DFT results

At the r2SCAN meta-GGA level, Hf5Ni3 [P4/mmm, no. 123] (remark: without LO-TO splitting) shows a top zone-centre optical mode of 166 cm-1.
At the GGA-PBEsol level, Mg5ZnO6 [P-4m2, no. 115] shows a V/N of 14.5 Å3/atom.
At the GGA-PBEsol level, Ga4Al3PAs6 [R3m, no. 160] (on the lattice of In4Al3PAs6) shows a lowest optical-branch frequency at the BZ center (negative for an imaginary mode) of 36.23 cm-1.
According to PBEsol+DMFT, Zr2TiSn [P4/mmm, no. 123] has a largest long-lived d-shell local moment in the paramagnetic state of 0.366 μ_B, a maximum instantaneous local moment of a d shell of 1.677 μ_B and a quasiparticle mass enhancement 1/Z of 1.125.
At the r2SCAN meta-GGA level, B4CO4 [I-4, no. 82] (at 2.5 GPa) (remark: without LO-TO splitting) shows a top zone-centre optical mode of 1184 cm-1.
According to rVV10, ordered GeS0.5Se1.5 [Pmn21, no. 31] has a N(E) within ~0.4 eV of EF of 0.433 states/eV per atom.
At the GGA-PBEsol level, ScMn3Pb2 [P-3m1, no. 164] (remark: not the ground state) shows a N(E) within ~0.4 eV of EF of 0.928 states/eV per atom, an electron spin polarization in an energy window around EF of 4.48 %, a shear modulus (VRH average) of 31.38 GPa, a polycrystalline Young's modulus (Hill) of 84.34 GPa, a Γ-point frequency of the computational cell's topmost phonon branch of 253.6 cm-1 and a max. atomic spin moment ms of 2.277 μ_B.
Experimentally, MgSiN2 (wurtzite-type superstructure, orthorhombic, Pna21) has a band gap of 5.6 eV (powder, X-ray absorption and emission spectroscopy). According to HISS, chalcopyrite magnesium silicon nitride has a calculated Eg of 5.48 eV.
According to r2SCAN meta-GGA, BeZn3S2Se2 [Cmm2, no. 35] has a V/N of 19.7 Å3/atom.
At the HSE06 hybrid DFT level, Pb5ZnS6 [P-3m1] shows a calculated Eg of 0.66 eV.
At the CHGNet 0.3.0+D3(BJ) (machine-learned potential) level, KY2FeO6 [R-3] shows a shear modulus (VRH average) of 27.20 GPa, a polycrystalline Young's modulus (Hill) of 72.23 GPa, a c11 of 153.1 GPa, a c12 of 72.44 GPa, a c13 of 27.73 GPa and a c33 of 98.88 GPa.
According to r2SCAN meta-GGA, ordered Mg0.25Cd0.75Se [P-43m, no. 215] has a mass density of 4.990 g/cm^3, a mean NN distance of 2.607 Å, a unit-cell parameter a of 6.086 Å and an avg. distance from Se to its 4 NNs of 2.636 Å.